Calculated properties

compound	space group	observed	method	volume [Å^3/atom]
Be2SeS	Pmn2_1	-	r2SCAN+rVV10	15.7
Ti6In2N	I4/mmm	-	r²SCAN	16.1
Na7LuSeS	P3m1	-	r²SCAN	33.3
Li3InP2	Cmce	-	HSE06	18.0
MnRh	Pm-3m	volume 14.20 Å³/atom (diffraction)	r²SCAN	14.0
AgHgInS3	C2221	-	r2SCAN+rVV10	24.6
BiScO3	R3c	BiScO3 (C2): volume 13.73 Å³/atom (diffraction)	HSE06	13.9
ScNb3O6	P-62m	-	r2SCANh	11.9
2H-LiNbSe2	P63/mmc	-	r²SCAN	18.2
FeCoPt2	P4/mmm	-	r²SCAN	13.7
ZnAlB6	Cmce	-	r²SCAN	9.4
TiMo2	P-3m1	-	revTPSS	15.5
In2SnS	I-42d	-	HSE06	31.0
AgGe2SbTe4	R3m	-	r2SCAN+rVV10	27.3
BiSn4PTe4	I4	-	r²SCAN	31.3
Zr4Ni4Cu3In3Sn	R3m	-	HSE06	16.5